According to BEEF-vdW, tetragonal Ca2SnBi in P4/mmm, No. 123 has an average volume per atom of 31 Å3/atom.

At the DFT-r2SCAN level, ReO3-type tungstic oxide (+2.4% (111) biaxial strain) shows an average volume per atom of 14 Å3/atom. Experimentally, unstrained WO3 (P21/c) has a volume of 13.22 Å³/atom (diffraction).

According to rVV10, Hf2TaSe4Te2 in P3m1 (-0.5% uniaxial strain along [1-100]) has an average volume per atom of 26 Å3/atom.

According to DFT-r2SCAN, InVO4 in Cmcm (-1.5% biaxial strain in the (100) plane) has an average volume per atom of 13 Å3/atom. Measurements on unstrained InVO4 (Cmcm) find a volume of 13.53 Å³/atom (diffraction).

According to WC, trigonal Hg3Se2Te in P3m1, No. 156 has an average volume per atom of 31 Å3/atom.

According to DFT-PBEsol, tetragonal Cu2ZnBr4 in P-42m, No. 111 (under 4.5 GPa pressure) has an average volume per atom of 22 Å3/atom.

At the vdW-DF2 level, O1-NiO2 in P-3m1 (remark: doubtful: it relaxed to a cell whose proportions differ from the given one's by over 8%) shows an average volume per atom of 11 Å3/atom.

At the Stillinger-Weber (force field) level, monoclinic CdHgZnSe3 in Cc, No. 9 shows an average volume per atom of 26 Å3/atom.

At the PET-MAD-S 1.6 (machine-learned potential) level, tetragonal CuAsO4 in I-4, No. 82 shows an average volume per atom of 13 Å3/atom.

At the PET-MAD-S 1.6 (machine-learned potential) level, rhombohedral magnesium carbodiimide in R-3m, No. 166 shows an average volume per atom of 11 Å3/atom.

At the SevenNet-0 (machine-learned potential) level, tetragonal Cu2InO4 in I41/a, No. 88 shows an average volume per atom of 11 Å3/atom.

At the BLYP level, cubic NaTl2AlF6 in Fm-3m, No. 225 shows an average volume per atom of 16 Å3/atom.